Calculations on ScVSi2 [Pmc21] with DFT-PBEsol yield a density of states within about 0.2 eV of the Fermi level of 0.353 states/eV per atom.
With r²SCAN+D3(BJ), we obtain for InGaSe2 [P-6m2] (+1.6% biaxial strain in the (0001) plane) a lattice constant a of 3.943 Å, a lattice constant c of 16.40 Å, a density of 5.151 g/cm³, a mean distance to the nearest neighbour of 2.551 Å, a shortest distance from Ga to its first shell of neighbours of 2.438 Å and a longest distance from Ga to its first shell of neighbours of 2.515 Å.
With DFT-PBEsol, we obtain for RbMnTe2 [I-4m2] (+2% biaxial strain in the (100) plane) a density of states within about 0.2 eV of the Fermi level of 0.417 states/eV per atom, a mean Fermi velocity of 3.673 10⁵ m/s, a spin polarisation near the Fermi level of 99.93 % and a largest spin moment on one atom of 4.012 μB.
Calculations on ZrPtS4 [P2/m] with DFT (LDA) yield a volume of 19 Å³ per atom.
Calculations on SbGaAs2 [Cm] with DFT-PBEsol yield a density of 5.618 g/cm³, a mean distance to the nearest neighbour of 2.509 Å, a lattice constant a of 16.58 Å, a lattice constant b of 3.999 Å, a lattice constant c of 9.994 Å and a β of the conventional cell of 114.0 °.
With DFT-PBEsol, we obtain for 21R-SiC [R3m] (uniaxial strain ∥ [0001]: +1%) a mean transverse strain of -0.090 %.
Calculations on TaNbW2Se8 [P-6m2] (uniaxial strain ∥ [11-20]: -1%) with GFN1-xTB (tight binding) yield a density of states within about 0.4 eV of the Fermi level of 0.527 states/eV per atom, an energy relative to the unstrained cell of 0.701 meV/atom and a uniaxial stress, positive in tension of -1.226 GPa.
Calculations on body-centered cubic Au with DFT (LDA) yield a volume of 17 Å³ per atom. In the lab, Au (Fm-3m) shows a volume of 16.88 Å³/atom (293 K, diffraction).
Calculations on CdSiAs2 [I-42d] (keeping the ZnSiAs2 lattice) with DFT-PBE (remark: doubtful) yield a mean electronic relative permittivity of 12.71 and a long-wavelength refractive index (mean over directions) of 3.565. Experimentally, unstrained CdSiAs2 (I-42d) has an electronic permittivity of 11.6 (in the basal plane).
With HSE06@PBE, we obtain for AlB2N3 [Fmm2] a theoretical smallest direct gap of 3.756 eV.
Calculations on Al4Se3S [Pm] with PBE+D3(BJ) yield a lowest optical phonon at the zone centre (negative if imaginary) of 65.01 cm⁻¹.
With DFT-PBEsol, we obtain for a two-dimensional (2D) nanosheet of HfSnS4 (keeping the HfSnSe4 lattice) a theoretical smallest direct gap of 0.794 eV.
Calculations on Zr4Cr3N7 [C2/m] with AM05 yield a density of states within about 0.4 eV of the Fermi level of 0.362 states/eV per atom, a spin polarisation near the Fermi level of 3.66 % and a largest spin moment on one atom of 2.242 μB.
Calculations on ordered Zr0.4Ti0.6N [R-3m] (uniaxial strain ∥ [1-100]: +1%) with DFT-PBE yield a mean transverse strain of -0.252 %.
Calculations on La3ReO8 [Cmcm] with DFT-PBEsol yield a volume of 14 Å³ per atom. Experimentally, La3ReO8 (P21/m) has a volume of 13.90 Å³/atom (diffraction).
Calculations on Fe3Pt3PdNi5 [Pm] with DFT-PBE yield a magnetic moment of 1.2 μB per atom.
With PBE0@PBE, we obtain for ordered MgS0.5Se0.5 [P3m1] (uniaxial strain ∥ [0001]: -1%) a theoretical smallest direct gap of 4.579 eV.
With rev-vdW-DF2, we obtain for Si5C4Ge [I-4] (-0.5% biaxial strain in the (001) plane) a theoretical band gap of 0.9 eV.
With SCC-DFTB (tight binding), we obtain for R8 Si [R-3] (uniaxial strain ∥ [0001]: +0.5%) an energy relative to the unstrained cell of 0.178 meV/atom and a uniaxial stress, positive in tension of 0.606 GPa.
Calculations on NaLiNbSe2 [P3m1] with PBE+D3(BJ) yield a theoretical band gap of 0.0 eV.
Calculations on Bi8Te9 [R-3m] with r²SCAN+D3(BJ) yield a lattice constant a of 4.415 Å, a lattice constant c of 105.6 Å, a density of 7.882 g/cm³ and a mean distance to the nearest neighbour of 3.095 Å. Experiment gives it a = 4.425 Å (powder XRD).
With GW (G0W0 from PBE), we obtain for inverse perovskite LiBaF3 (applied [110]–[001] shear of +4.5%) a theoretical band gap of 9.8 eV. As measured, unstrained LiBaF3 (Pm-3m) has an optical gap of 10.08 eV (single crystal, VUV absorption edge).
Calculations on GeSi2O6 [C222] with DFT (LDA) yield a formation energy of -2.6 eV per atom.
With DFT-PBEsol, we obtain for YGaN2 [P4/mmm] a bulk modulus of 168 GPa.